Formula & Symmetry & Case & Method & Result & measured \\
\hline
Al1 Cu2 Ti1 & P4mm & - & PET-OMAD-S (machine-learned potential) & shear modulus (VRH average) 35.99 GPa; VRH-averaged elastic modulus E 98.66 GPa; C11 151.1 GPa; C12 104.2 GPa; C13 125.5 GPa; C33 132.1 GPa & - \\
Al1 B3 P4 & P-43m & - & PET-OMAD-S (machine-learned potential) & shear modulus (VRH average) 87.57 GPa; VRH-averaged elastic modulus E 215.3 GPa; largest normal-mode wavenumber at the simulation cell's Brillouin-zone center 692.2 cm^-1; energy relative to the composition-weighted average of BP and AlP in their F-43m forms 249.1 meV per atom; Poisson's ratio (Hill) 0.229; empirically estimated Vickers hardness 13.22 GPa & - \\
B2 La1 Mo2 & I4/mmm & - & PET-OMat-S (machine-learned potential) & shear modulus (VRH average) 59.91 GPa; VRH-averaged elastic modulus E 149.2 GPa; C11 179.6 GPa; C12 123.6 GPa; C13 36.24 GPa; C33 154.1 GPa & - \\
Si3 Sn1 & P3m1 & -2% biaxial strain in the (0001) plane & DFT-PBEsol & shear modulus (VRH average) 38.23 GPa; VRH-averaged elastic modulus E 99.58 GPa; C11 134.8 GPa; C12 70.43 GPa; C13 41.89 GPa; C33 177.9 GPa & - \\
rocksalt MgS & Fm-3m & - & DFT-PBE & shear modulus (VRH average) 52.01 GPa; VRH-averaged elastic modulus E 126.5 GPa; C11 139.7 GPa; C12 41.49 GPa; C44 54.03 GPa & - \\
Ca1 Sr3 & Pm-3m & - & PET-OMAD-S (machine-learned potential) & shear modulus (VRH average) 6.99 GPa; VRH-averaged elastic modulus E 17.77 GPa; largest normal-mode wavenumber at the simulation cell's Brillouin-zone center 124.3 cm^-1; alloy formation energy referenced to the Fm-3m phases of calcium and strontium 8.792 meV per atom; Poisson's ratio (Hill) 0.271 & - \\
B1 LaTe & - & - & PET-OMAD-S (machine-learned potential) & shear modulus (VRH average) 14.88 GPa; VRH-averaged elastic modulus E 41.98 GPa; C11 164.5 GPa; C12 35.17 GPa; C44 1.74 GPa; Poisson's ratio (Hill) 0.411 & - \\
body-centered cubic V & - & - & PET-OMat-S (machine-learned potential) & shear modulus (VRH average) 11.83 GPa; VRH-averaged elastic modulus E 34.67 GPa; C11 236.1 GPa; C12 130.8 GPa; C44 1.16 GPa; Poisson's ratio (Hill) 0.465 & shear modulus = 46.7 GPa (A2), Young's modulus = 130 GPa (bcc), C11 = 230.9 GPa (bcc, 298 K), C12 = 118.7 GPa (bcc, single crystal, 298 K), C44 = 43.2 GPa (cubic, single crystal, 300 K), Poisson's ratio = 0.364 (polycrystal, from measured ultrasonic longitudinal and shear speeds) \\